First-principles data

Within r2SCAN+U, MoO3 (space group P4bm) is found to have a volume per atom of 15 Å³/atom. As measured, MoO3 (Pnma) has a volume of 12.69 Å³/atom (diffraction).
LiZnSnSbO$_6$ (space group R3) was studied in r2SCAN+rVV10, where its shear modulus G equals 95 GPa and its Young's modulus (Y) equals 241 GPa.
Within r²SCAN, Sr$_3$LaCu$_2$O$_8$ (space group Amm2) is found to have a magnetization M of 0.0 μB per atom.
Cd$_2$ZnGaSbTe$_3$ (space group Pmn2$_1$) was studied in r2SCAN+rVV10, where its volume per atom equals 31 Å³/atom.
Within r²SCAN, interstitial H in SrB6O10 (space group P21) is found to have a binding energy for single-H insertion of -3.33 eV, a relaxation volume of one H interstitial of 6.3 Å^3 and a change in the cell's net magnetic moment due to a single hydrogen interstitial of 1 μ_B.
Within r2SCAN+rVV10, CoGaAl$_2$ (space group P4$_2$/mnm) is found to have a bulk elastic modulus of 121 GPa.
BaLaNd3Au4 (space group Pmmn) was studied in two-component LDA, where its positron bulk lifetime τ$_b$ equals 305 ps.
Within r2SCAN+rVV10, the (110) surface of Cu$_2$InGaS$_4$ (space group I-4) is found to have a surface energy γ of 0.8 J/m2.
Within r²SCAN, the (110) surface of AgCuCdSiSe$_4$ (space group I-4) is found to have a surface energy γ of 0.5 J/m2.
BaCN$_2$ (space group R3c) was studied in r²SCAN, where its volume per atom equals 20 Å³/atom.
Within HSE06, Li3I2Br (space group Cmc21) is found to have a calculated smallest valence-to-conduction band separation at the same k-point of 5.45 eV, a mass per unit volume of 3.25 g cm⁻³ and an energy relative to competing phases of 4 meV atom⁻¹.
Within r2SCAN+rVV10, Al8O7Cl8 (space group Cmm2) is found to have an enthalpy of formation of -2.5 eV per atom.
Ti$_9$Si$_{12}$Se$_2$S (space group Pmmn) was studied in r²SCAN, where its mass per unit volume equals 4.43 g cm⁻³, its energy relative to competing phases equals 25 meV atom⁻¹, its cohesive energy per atom equals 5.18 eV per atom and its Fermi-level density of states equals 0.33 per eV per atom.
AgMo$_2$(PO$_4$)$_3$ (space group C2/c) was studied in HSE06, where its calculated smallest valence-to-conduction band separation at the same k-point equals 1.69 eV.
Within r2SCAN+rVV10, the (10-2) surface of CdS2 (space group P21/c) is found to have a surface energy γ of 0.5 J/m2.
IrAl6 (space group Cmcm) was studied in PBEsol, where its enthalpy of formation equals -0.3 eV per atom.
Within r²SCAN, CsBeVO$_4$ (space group F-43m) is found to have a volume per atom of 16 Å³/atom.
Within r2SCAN+rVV10, the (10-12) surface of V$_2$Mn$_3$As$_3$ (space group P6$_3$/mcm) is found to have a WF of 4.5 eV.
BeZrF$_6$ (space group Pnma) was studied in PBEsol, where its enthalpy of formation equals -3.6 eV per atom.
TlRh$_2$O$_4$ (space group P2$_1$/m) was studied in r²SCAN, where its bulk elastic modulus equals 84 GPa.
Zr$_{19}$Te$_{20}$ (space group P6$_3$/mmc) was studied in r²SCAN, where its mass per unit volume equals 7.36 g cm⁻³, its energy relative to competing phases equals 17 meV atom⁻¹, its cohesive energy per atom equals 4.97 eV per atom and its Fermi-level density of states equals 0.24 per eV per atom.
Bi4Se3S3 (space group Pmc21) was studied in r2SCAN+rVV10, where its magnetization M equals 0.0 μB per atom.
Sn(CO3)2 (space group P21/c) was studied in r²SCAN, where its volume per atom equals 11 Å³/atom.
Within HSE06, Tl$_2$WO$_6$ (space group Pbcn) is found to have a magnetization M of 0.0 μB per atom.